When PdNiAu6 (space group #139) (-1% biaxial strain in the (001) plane) is calculated with r2SCAN, the volume per atom is 16.3 Å^3/atom.
We ran rVV10 on C14H16N2O6 (space group #2) (at 4 GPa) and found that its volume per atom is 7.4 Å^3/atom.
When Na2MnTeO6 (space group #146) (spins alternating (10-11) planes) is calculated with TM, the largest atomic spin magnetic moment is 2.695 μB.
When Zr4V5 (space group #139) (spins alternating (001) planes) is calculated with HSEsol (remark: doubtful), the largest atomic spin magnetic moment is 2.307 μB.
When Ta11W (space group #65) (+1.5% biaxial strain in the (001) plane) is calculated with r2SCAN, the maximum first-shell bond length around tungsten is 2.847 angstrom and the strain perpendicular to the (001) plane is -1.635 %.
When NbWRu2Rh2 (space group #44) is calculated with r2SCAN+rVV10, the theoretical band-gap energy is 0.00 eV.
We ran PBEsol on AgAu2Sb (space group #47) and found that its volume per atom is 20.9 Å^3/atom.
When Mn3Se4 (space group Fd-3m) is calculated with PBEsol (remark: not the ground state), the lowest optical phonon frequency at Γ (imaginary shown as negative) is 64.55 cm^-1.
We ran HSE06 on Na3TaF8 (space group #15) (+1% biaxial strain in the (100) plane) and found that its theoretical direct band gap is 7.154 eV.
We ran MACE-MPA-0 (machine-learned potential) on Ca5Ir3S12 (space group #189) (+1.6% uniaxial strain along [1-100]) and found that its total energy per atom referenced to zero strain is 0.701 meV per atom and its uniaxial stress (tension positive) is 0.675 GPa.
We ran r2SCAN on CrPd9Ag2 (space group #123) (spins alternating (110) planes) and found that its volume per atom is 15.1 Å^3/atom.
We ran LAK on SrN6 (space group #11) and found that its onset energy of strong light absorption (abs. coeff. 10/μm) is 4.846 eV, its R(589 nm) is 11.48 %, its refractive index at 589 nm is 2.025, its extinction coefficient at 589 nm is 0.000, its refractive index at 193 nm is 1.383 and its extinction coefficient at 193 nm is 2.672.
We ran MGGAC on cubic Hf3N4 (space group I-43d) (+2.4% uniaxial strain along [111], other dimensions held) and found that its mh* (harmonic average over directions) is 0.561 mₑ.
When C16H10O4S10 (space group P-1) is calculated with HSE06+D3(BJ), the lowest optical phonon frequency at Γ (imaginary shown as negative) is 28.38 cm^-1.
When Nb3Ni2 (space group P63/mmc) (+2.25% shear strain between [11-20] and [0001]) is calculated with r2SCAN, the D(E) averaged from about 0.2 eV below to about 0.2 eV above EF is 1.111 states/eV per atom, the total energy per atom referenced to zero strain is 1.919 meV per atom and the shearing stress is 1.629 GPa.
We ran PBEsol on Sc2NaAgTe4 (space group #46) and found that its mh* (harmonic average over directions) is 0.387 mₑ.
When Cu2SrSnSe4 (space group #121) (at 4 GPa) is calculated with HSE06, the volume per atom is 23.1 Å^3/atom.
When Sc2Fe2CoAl (space group C2/m) (+1% biaxial strain in the (100) plane) is calculated with r2SCAN, the magnetic moment per atom is 0.65 μB per atom.
We ran HSE06 on MgCdHg4S6 (space group Cm) (-1.6% uniaxial strain along [100]) and found that its theoretical band-gap energy is 1.34 eV.
When CuPtNi2Al2 (space group Amm2) (+1.6% uniaxial strain along [001]) is calculated with HSE06, the D(E) averaged from about 0.2 eV below to about 0.2 eV above EF is 0.300 states/eV per atom, the total energy per atom referenced to zero strain is 1.414 meV per atom and the uniaxial stress (tension positive) is 2.008 GPa.
When Sc2Ge2O7 (space group #227) is calculated with r2SCAN, the heat of formation is -2.82 eV atom⁻¹.
We ran r2SCAN+rVV10 on V2MoS2Se4 (space group #156) and found that its heat of formation is -0.89 eV atom⁻¹.
When Hf3Mn2Pd (space group #123) is calculated with PBEsol, the heat of formation is -0.37 eV atom⁻¹.
We ran LDA on Pt2Al3 (space group #194) (at 6 GPa) and found that its D(E) averaged from about 0.2 eV below to about 0.2 eV above EF is 0.398 states/eV per atom.
When Ta2Sn3S3Se7 (space group #156) is calculated with r2SCAN+rVV10, the lattice parameter a is 3.659 angstrom, the c lattice constant is 30.77 angstrom, the D_calc is 6.363 g/cm3 and the average nearest-neighbor distance is 2.621 angstrom.
When CaCoOS (space group #36) is calculated with r2SCAN, the magnetic moment per atom is 0.00 μB per atom.
We ran MS-PBEl on Au5Zn3 (space group #123) (+1% biaxial strain in the (001) plane) and found that its D(E) averaged from about 0.2 eV below to about 0.2 eV above EF is 0.231 states/eV per atom.
When AlInSe3 (space group #160) is calculated with PET-OMAD-S+D3(BJ) (machine-learned potential) (remark: without LO-TO splitting), the maximum zone-center phonon frequency (no LO-TO splitting) is 339 cm^-1.
We ran r2SCAN on hexagonal C40 TiSi2 (+1% biaxial strain in the (10-10) plane) and found that its volume per atom is 14.2 Å^3/atom. As measured, unstrained TiSi2 (Fddd) has a volume of 14.14 Å³/atom (diffraction).
When Ba2AuAg3Ge4 (space group #115) (on the lattice of Ba2AuAg3Sn4) is calculated with BEEF-vdW, the theoretical band-gap energy is 0.00 eV.
When AgSb2Br12 (space group #2) is calculated with r2SCAN+D3(BJ), the D(E) averaged from about 0.4 eV below to about 0.4 eV above EF is 0.421 states/eV per atom, the modulus of rigidity (Hill average) is 7.93 GPa, the E_VRH is 20.25 GPa and the Poisson's ratio from the Hill-averaged bulk and shear moduli is 0.276.
When ZrNb4 (space group #12) is calculated with HSE06, the D(E) averaged from about 0.2 eV below to about 0.2 eV above EF is 1.202 states/eV per atom.